Calculated properties

crystal  symmetry  system  measured  theory  remark  result
MnPBr  Pca21  -  -  PET-OMat-S (machine-learned potential)  not the ground state  shear modulus (VRH average) 41.59 GPa; VRH-averaged elastic modulus E 106.7 GPa; Poisson's ratio (Hill) 0.282; vL (polycrystal) 4.991 km s⁻¹; transverse sound velocity vt of the polycrystalline aggregate 2.748 km s⁻¹; Debye temperature from elastic wave velocities 357.0 K
TlGaSeTe  R3m  -  -  PBE+D3(BJ)  -  cell length a 4.110 angstrom; c 24.49 angstrom; crystallographic density Dx 6.684 g/cm³; mean distance to the closest neighbouring atom 2.674 angstrom; mean spacing of neighbouring layers 8.162 angstrom
Y2Bi2Se3Te3  Cm  -  -  r²SCAN+rVV10  -  reciprocal of the direction-averaged inverse hole effective mass 0.345 m_e
YCI  -  two-dimensional crystal  -  DFT-PBE  -  work function φ 4.43 eV
BiSb3Se3Te3  Cm  two-dimensional crystal, 1-layer  -  HSE06@PBE  -  theoretical band gap 1.26 eV
Nb2W5 (001)  C2/m  15.7 Å thick layer  -  DFT-PBEsol  -  mean distance to the closest neighbouring atom 2.683 angstrom; separation of the film's two opposite outermost atomic planes 14.50 angstrom; shortest interatomic distance 2.516 angstrom
SnCdSe2  P4/mmm  In substituting for Cd, 1 in 8  -  DFT (LDA)  doubtful: it includes the strain energy of another functional's geometry  substitution energy -0.09 eV
SnBiSbS4  -  sheet  -  DFT (LDA)  doubtful  E_vac − E_VBM 6.04 eV
MgZn3O4 (010)  Amm2  11.9 Å thick layer  -  DFT-PBE  -  conduction band minimum below the vacuum level 5.82 eV
RbKAs2F12  P-1  Si_As, substitution level 1/4  -  DFT-PBE  doubtful  total spin moment ms of the cell 0.000 μ_B; highest spin magnetic moment among all atomic sites 0.000 μ_B
Ir3CoCu2Al6  Amm2  Ru_Ir (next to 8 Al, 4 Cu and 2 Ir), doped with 16.7% ruthenium  -  DFT-PBEsol  -  density of electronic states g(E) within roughly 0.4 eV on either side of the Fermi level 0.353 states/eV per atom
CoNi2Si6  Immm  (100) surface, 3.8 Å film  -  DFT (r2SCAN)  doubtful  density of electronic states g(E) within roughly 0.2 eV on either side of the Fermi level 0.280 states/eV per atom
silicon dioxide (SiO2)  C2  V_Si[0] (site 2 of 3), 24-atom supercell, O-rich conditions  -  DFT-PBE  -  formation energy 7.59 eV
Sr2HfSnO6 (100)  I4/m  5.8 Å thick layer  -  DFT (r2SCAN)  -  conduction band minimum below the vacuum level 2.06 eV
FeB-type hafnium monosilicide  Pnma  -  volume = 16.97 Å³/atom (diffraction)  DFT-PBE  -  volume 17.1 Å³/atom
D022 VPt3  I4/mmm  (100) surface, 7.7 Å film  -  DFT-PBE  doubtful: it includes the strain energy of another functional's geometry  specific surface energy 2.18 J/m²